Calculations on Y6Ru4ZnCd in P4/mmm (1 + 1 superlattice) with PET-OMAD-S (machine-learned potential) yield a volume per atom of 20.4 Å^3/atom. Calculations on A15 V₃Ir with OFR2 (remark: doubtful: it includes the strain energy of another functional's geometry) yield a ΔHf of -0.53 eV/atom. Calculations on MgCdZnHgSe4 in Pm (2 + 2 superlattice) with OFR2 yield a me* of 0.09 m_e. Calculations on As1 Bi1 Ga2 in P4̄m2 with DFT-HSE06 yield a theoretical bandgap of 0.00 eV. With DFT-PBEsol, we obtain for Co4 Mo1 Pt1 in F4̄3m a theoretical bandgap of 0.00 eV. Calculations on Co1 Pt1 Ru1 V1 in Pmmm with DFT-PBEsol yield a DOS within ~0.4 eV of EF of 0.843 states/eV per atom. With DFT-r2SCAN, we obtain for Nb2 Ni1 Ru1 in Pmma (superlattice with 2/2 periodicity) a DOS within ~0.4 eV of EF of 0.938 states/eV per atom. With PET-OMat-S (machine-learned potential), we obtain for CrB-type NiB a ΔHf of -0.22 eV/atom. As measured, it has a formation enthalpy of -46 kJ/mol (quoted from thermochemical reference data). Calculations on Cr3 Sn1 in Pm3̄n with rVV10 yield a DOS within ~0.4 eV of EF of 0.989 states/eV per atom. With WC, we obtain for Fe1 Ru1 Ta4 V2 in P4/mmm (superlattice with 1/1 periodicity) a ΔHf of -0.21 eV/atom. With DFT-PBEsol, we obtain for As1 B1 Ge1 Si1 in P4̄ (superlattice with 2/2 periodicity) a volume per atom of 17.0 Å^3/atom. Calculations on wurtzite GaAs with DFT-PBEsol yield a volume per atom of 22.6 Å^3/atom. When GaAs (F-43m) is measured, the volume is 22.59 Å³/atom (diffraction). With BLYP, we obtain for Nb1 Pt2 in Immm a DOS within ~0.4 eV of EF of 0.644 states/eV per atom. Calculations on Fe3 Hf2 Ir1 Ti2 in P4mm (superlattice with 2/2 periodicity) with PET-OMat-S (machine-learned potential) yield a volume per atom of 14.8 Å^3/atom. Calculations on F2 O1 Ta1 in P4/mmm with RPA@r2SCAN yield a ΔHf of -2.78 eV/atom. With MACE-MPA-0 (machine-learned potential), we obtain for Co1 Fe4 Mn1 Ni2 Pt4 in P4mm (superlattice with 1/1 periodicity) a Hill-averaged shear modulus GH of 90.18 GPa, an aggregate Young's modulus Y (VRH) of 235.6 GPa, an elastic modulus C11 of 331.7 GPa, an elastic modulus C12 of 92.20 GPa, an elastic modulus C13 of 172.3 GPa and an elastic modulus C33 of 293.1 GPa. With DFT-PBEsol, we obtain for Ta2Co3Ru in R-3m a DOS within ~0.4 eV of EF of 1.387 states/eV per atom, a degree of spin polarisation around EF of -2.51 % and a maximum spin magnetic moment on a single atom of 0.136 Bohr magnetons. With DFT-r2SCAN, we obtain for ordered Hf₃Sn₀.₅Ge₀.₅N in Amm2 (superlattice with 1/1 periodicity) a theoretical bandgap of 0.00 eV. Calculations on Al2 Mn1 Ni1 in P4/mmm with RPA@PBEsol (remark: doubtful: it includes the strain energy of another functional's geometry) yield a ΔHf of -0.41 eV/atom. With BEEF-vdW, we obtain for Cu1 Mo1 Nb2 in P4/mmm a volume per atom of 16.2 Å^3/atom. With DFT (LDA), we obtain for Hf1 Nb1 S2 Te2 in P3m1 a DOS within ~0.4 eV of EF of 0.491 states/eV per atom. Calculations on B3 Mo1 V1 in C2/m (superlattice with 2/2 periodicity) with DFT-HSE06 yield a DOS within ~0.4 eV of EF of 0.279 states/eV per atom. With PET-OMat-S (machine-learned potential), we obtain for Ca1 Ge1 Mg1 N4 Si1 in P1 (superlattice with 2/2 periodicity) a Hill-averaged shear modulus GH of 60.32 GPa, an aggregate Young's modulus Y (VRH) of 155.2 GPa, a ν_VRH of 0.287, a longitudinal sound speed in the polycrystalline material of 7.340 km/s, a polycrystalline shear wave velocity of 4.015 km/s and a θD from elastic constants of 578.0 K. Calculations on Fe1 Mo4 in I4/m with PBEsol+DMFT yield a theoretical bandgap of 0.00 eV.